Formula & Symmetry & Case & Method & Volume [Å^3/atom] & experiment \\
\hline
scandium nitride (Sc$_{2}$N) & P6$_{3}$mc, no. 186 & +3.6% biaxial strain parallel to (11$\bar{2}$0) & PET-MAD-S 1.6 (machine-learned potential) & 16.9 & - \\
Cd4 S1 Se2 Te1 & R3m, no. 160 & - & MACE-MPA-0 (machine-learned potential) & 30.8 & - \\
CrB-type MoB & - & - & HSEsol & 10.0 & MoB (I41/amd): volume 10.23 Å³/atom (diffraction) \\
Al2 As1 Ga1 P2 & P3m1, no. 156 & ε_[11$\bar{2}$0] = +1%, uniaxial & GFN1-xTB (tight binding) & 22.0 & - \\
Gd1 H1 O1 & P4/nmm, no. 129 & - & r2SCAN & 11.3 & - \\
cesium lithium iodide (CsLiI$_{2}$) & P4/nmm, no. 129 & ε_[001] = +1.5%, uniaxial & PET-OMat-S (machine-learned potential) & 43.8 & - \\
Pt-Al compound Pt$_{3}$Al & Pm$\bar{3}$m, no. 221 & -2.4% biaxial strain parallel to (001) & r2SCAN & 14.4 & - \\
Ag2CdGeS2TeSe & P1 & - & LDA & 24.3 & - \\
Bi2 O2 Se1 & I4/mmm, no. 139 & pressure: 10 GPa & LDA & 16.2 & Bi2 O2 Se1 (I4/mmm) at ambient pressure: volume 18.49 Å³/atom (diffraction) \\
C1 Nb1 Sn1 Zr1 & P$\bar{3}$m1, no. 164 & - & SG4 & 16.5 & - \\
cesium potassium silver antimonide (CsKAgSb) & P2$_{1}$/m, no. 11 & -1.2% biaxial strain parallel to (001) & MACE-MPA-0 (machine-learned potential) & 38.9 & - \\
Ag-Cu-Al compound AgCu$_{2}$Al & Pmm2, no. 25 & - & optB88-vdW & 14.1 & - \\
Zn-Rh-Ga compound ZnRh$_{2}$Ga & Fm$\bar{3}$m, no. 225 & - & AM05 & 13.2 & - \\
Al2CO & R-3m & at 12 GPa & r2SCAN & 9.4 & - \\
BaPdP & P-6m2 & - & r2SCAN & 24.4 & - \\
Cs3 P1 S3 & R3m, no. 160 & ε_[1$\bar{1}$00] = -0.75%, uniaxial & LDA & 30.3 & - \\
Ge3 Pb2 Sn3 & R3m, no. 160 & - & HSE06 & 31.9 & - \\
ruthenium silicide (Ru$_{2}$Si) & Fm$\bar{3}$m, no. 225 & pressure: 8 GPa & PBEsol & 13.9 & - \\
Fe-Ga compound FeGa & Pm$\bar{3}$m, no. 221 & - & SCAN & 12.6 & FeGa (R-3m): volume 13.33 Å³/atom (diffraction) \\
lithium barium strontium antimonide (Li$_{2}$BaSrSb$_{2}$) & P$\bar{3}$m1, no. 164 & - & PBEsol & 28.8 & - \\
Li-Lu-Ni-Sn compound LiLuNiSn & F$\bar{4}$3m, no. 216 & +1% biaxial strain parallel to (001) & r2SCAN & 16.8 & - \\
Ir-Rh-Pt compound IrRhPt$_{10}$ & C2/m, no. 12 & +4.5% biaxial strain parallel to (001) & r2SCAN & 15.4 & - \\
lanthanum carbide (LaC$_{8}$) & P6/mmm, no. 191 & - & r2SCAN+rVV10 & 11.2 & - \\
Cu5Si & P-62m & -2% uniaxial strain along [11-20] & PBEsol & 11.4 & - \\
titanium sulfide (TiS) & P$\bar{6}$m2, no. 187 & - & revTPSS & 14.7 & TiS (R-3m): volume 14.86 Å³/atom (diffraction) \\
Hg2Zn2STe3 & Pm & - & PET-OMat-S (machine-learned potential) & 30.6 & - \\
Ca-Mg-Zn-Al compound CaMgZn$_{2}$Al & I$\bar{4}$m2, no. 119 & +1.5% biaxial strain parallel to (001) & PBEsol & 20.5 & - \\
Cu2ZnHfSe4 & I-4 & - & r2SCAN+SOC & 22.9 & - \\
GdScO2 & R-3m & at 12 GPa & HISS & 16.0 & - \\
Pb2SeTe & Pmm2 & +2.4% uniaxial strain along [010] & PET-MAD-S 1.6 (machine-learned potential) & 33.7 & - \\
silver lead sulfide (Ag$_{2}$PbS$_{3}$) & Cmc2$_{1}$, no. 36 & - & MACE-MPA-0 (machine-learned potential) & 25.9 & - \\
ScBS3 & C2/m & - & r2SCAN+D3(BJ)-ATM+SOC & 16.3 & - \\